According to N12-SX, P substituting for N in InN (space group F-43m) (1 in 16) has a calculated widest DOS gap near the Fermi level EF of 0.551 eV and a calculated E_gap (HOMO-LUMO) of 0.551 eV. Experimentally, undoped InN (zincblende, F-43m) has a band gap of 0.61 eV (direct). According to LDA, a neutral tantalum vacancy (V_Ta) in ScTaO4 (space group P2/m, #10) (24-atom simulation cell) (remark: doubtful: the cell, or its vacuum, may be too small for this result) has a calculated widest DOS gap near the Fermi level EF of 2.906 eV and a calculated E_gap (HOMO-LUMO) of 0.726 eV. At the PBEsol level, Si substituting for P in ε-VPO5 (space group Cc) (1 in 4) shows a calculated widest DOS gap near the Fermi level EF of 1.783 eV and a calculated E_gap (HOMO-LUMO) of 0.000 eV. According to r²SCAN, a vanadium dopant on a copper site in 3R beta-CuCNS (12.5% V substitution) (remark: doubtful: the run may have ended in a false, metastable or unconverged electronic or spin state) has a calculated widest DOS gap near the Fermi level EF of 0.593 eV and a calculated E_gap (HOMO-LUMO) of 0.000 eV. Measurements on undoped CuCNS (beta, hexagonal (rhombohedral), R3m) find a band gap of 3.6 eV (powder, UV-visible absorption). According to GW (G0W0 from r²SCAN), a neutral Au vacancy in Rb3K2AuBi2 (space group R-3m) (32-atom cell) (remark: doubtful) has a calculated widest DOS gap near the Fermi level EF of 0.543 eV and a calculated E_gap (HOMO-LUMO) of 0.543 eV. At the rev-vdW-DF2 level, a neutral Ar interstitial in SnPtS4 (space group P3m1) (24-atom cell) shows a calculated widest DOS gap near the Fermi level EF of 0.266 eV and a calculated E_gap (HOMO-LUMO) of 0.266 eV. According to HSE06, Cl substituting for S (site 1 of 2) in Ag2Al2S3Te (space group C2) (1 in 12) has a calculated widest DOS gap near the Fermi level EF of 2.170 eV and a calculated E_gap (HOMO-LUMO) of 0.000 eV. At the HSE06 level, a manganese dopant on a chromium site (Mn_Cr) (6-fold site) in Cr3AgO8 (space group P-1, #2) (1/9 substitution) shows a calculated widest DOS gap near the Fermi level EF of 2.155 eV, a calculated E_gap (HOMO-LUMO) of 2.155 eV, a total magnetization of the cell of 10 μB and a max. atomic spin moment ms of 3.460 μB. At the DD-RSH-CAM level, K2MoO3S (space group P-1) shows a calculated widest DOS gap near the Fermi level EF of 5.977 eV and a calculated E_gap (HOMO-LUMO) of 5.977 eV. At the DD-r²SCANH level, a neutral selenium vacancy (V_Se) (site 3 of 4) in ordered Sn0.5Ge0.5Se2 (space group Pc, #7) (36-atom simulation cell) shows a calculated widest DOS gap near the Fermi level EF of 2.475 eV and a calculated E_gap (HOMO-LUMO) of 2.475 eV. At the r²SCAN level, BaSe2Mo2O11 (space group Cmc2_1, #36) shows a calculated widest DOS gap near the Fermi level EF of 2.774 eV and a calculated E_gap (HOMO-LUMO) of 2.774 eV. According to DD-r²SCANH, a neutral iodine vacancy (V_I) (site 4 of 4) in TlAlI4 (space group P2_1/c, #14) (24-atom simulation cell) has a calculated widest DOS gap near the Fermi level EF of 2.801 eV, a calculated E_gap (HOMO-LUMO) of 2.801 eV, a total magnetization of the cell of 1 μB and a max. atomic spin moment ms of 0.178 μB.